Calculated properties

* copper tungsten selenide (Cu2WSe4) [I-42m, #121]: HSE06 hybrid DFT calculated minimum direct energy gap 2.21 eV
* CaGaBr3 [R3c]: r2SCAN meta-GGA CBM effective mass 2.40 mₑ
* VP2 [C2/m]: PBEsol, at 300 K with vibrations PBEsol volume at 300 K including vibrational effects 13.36 Å^3/atom
* LiTh2N3 [Immm, #71]: HSE06 hybrid DFT calculated energy band gap 0.18 eV
* Li7AuN2 [Cmmm]: r2SCAN meta-GGA volume per atom 12.8 Å^3/atom
* NaTl6 [P-6m2, #187]: r2SCAN meta-GGA magnetization M 0.00 Bohr magnetons per atom
* Rb2Ni3S4 [Fmmm, #69], temperature: 600, bands: hse06, doping: 21: r²SCAN's bands fitted to HSE06's (with spin-orbit coupling) Eg used (HSE06+SOC, < 0 for band overlap) 2.26 eV
* Zr2TiN3 [I4/mmm, #139]: DFT (PBE) volume per atom 11.4 Å^3/atom
* Lu3InGe4O14 [R-3m, #166]: r2SCAN meta-GGA volume per atom 10.7 Å^3/atom
* La2MgZrO6 [P2_1/c, #14]: r2SCAN meta-GGA D_calc 6.13 g/cm3, formation energy with respect to competing phases 4 meV/atom, cohesive energy of the solid 6.83 eV per atom
* WMo2Te6 [P-6m2, #187]: HSE06+D3 calculated energy band gap 1.20 eV
* Li5Al6H2F2 [P-3m1, #164]: r²SCAN+rVV10 magnetization M 0.00 Bohr magnetons per atom
* ScSI [Pmmn]: HSE06 hybrid DFT calculated minimum direct energy gap 2.79 eV
* Nb2Ru [P-3m1, #164]: r2SCAN meta-GGA D_calc 9.71 g/cm3, cohesive energy of the solid 6.52 eV per atom, D(EF) 0.656 per eV per atom
* rock-salt sodium fluoride [Fm-3m, #225]: r²SCAN+rVV10 volume per atom 11.9 Å^3/atom [measured: volume 12.49 Å³/atom (341 K, diffraction)]
* ZrTaTcOs [F-43m, #216]: phonons alone in r²SCAN, at 300 K electron mean free path λ at 300 K (r2SCAN) 50.2 nm
* chalcopyrite magnesium germanium phosphide: HSE06 hybrid DFT calculated energy band gap 2.10 eV [measured: MgGeP2 (sphalerite, F-43m): band gap 2.0 eV]
* GaAl2AsS3 [Cm, #8]: r²SCAN+rVV10 D_calc 3.16 g/cm3, formation energy with respect to competing phases 100 meV/atom, cohesive energy of the solid 4.18 eV per atom
* Ba2NH [R-3m]: r²SCANh calculated minimum direct energy gap 2.21 eV, D_calc 5.01 g/cm3
* NH3OF4 [R3]: the Bethe-Salpeter equation for an X-ray absorption spectrum (on r²SCAN's bands) σ_abs at the first N K-edge XAS peak (BSE) 17.482 Mb
* Rb2TeBr4 [P4/mmm, #123]: r²SCAN+rVV10 magnetization M 0.00 Bohr magnetons per atom
* In3Ta3O6(BO3)2 [P-62m, #189]: r²SCAN+rVV10 magnetization M 0.00 Bohr magnetons per atom
* NaTiON [Pmmn, #59]: r2SCAN meta-GGA CBM effective mass 0.33 mₑ
* La2FePdO6 [C2/m, #12]: r²SCAN, averaged at 300 K ⟨mh*⟩ 0.89 mₑ